Calculated properties

compound	space group	system	expt.	method	cell volume per atom [Å3/atom]
Zr3Cu4Cd	P4/mmm	-	-	r2SCAN	17
NaW2N3	R3m	-	-	r2SCAN	11
LiSrTl	P-62m	-	-	r2SCAN	31
Na2BN2	Immm	-	-	r2SCAN	18
Cu2S	C2	no spin	Cu2S (P43212): volume 15.02 Å³/atom (diffraction)	r2SCAN	16
SrPo	Fm-3m	-	volume 39.23 Å³/atom (diffraction)	r²SCAN+rVV10	40
SrAl2Si2	P4/nmm	-	-	r2SCAN	21
K3TaSe4	I-43m	-	-	HSE06	33
CsLuS2	R-3m	-	-	r²SCAN+rVV10	27
LiMn2Cr2O8	Imm2	-	-	r2SCAN	10
CaTaF7	Imma	-	-	HSE06	23
Ti3Cr4As7	R-3m	-	-	r2SCAN	17
TiHgB	P-3m1	-	-	PBE	14
double perovskite Ca3WO6	-	-	volume 12.91 Å³/atom (diffraction)	r²SCAN+U	13
AcSn2Br7	P21	-	-	r²SCAN+rVV10	32
La2Ir9Pb3B4	P6/mmm	-	-	r2SCAN	16
LaHSe	P63/mmc	-	-	HSEsol	19
CuCrF6	R-3	-	-	r²SCANh	11
Cd2Mn3O8	C2/m	-	volume 11.22 Å³/atom (diffraction)	PBEsol	11
NaNpGeO6	P312	-	-	r2SCAN	13
Li12O5(O2)	Cmmm	-	-	r2SCAN	8
Na11Mn8(AsO4)As8	P2	-	-	r2SCAN	20
ZrNbOs2	Fm-3m	-	-	r2SCAN	17
Li2MnSiO4	P1	-	Li2MnSiO4 (Pmn21): volume 10.52 Å³/atom (295 K, diffraction)	r²SCAN+U	11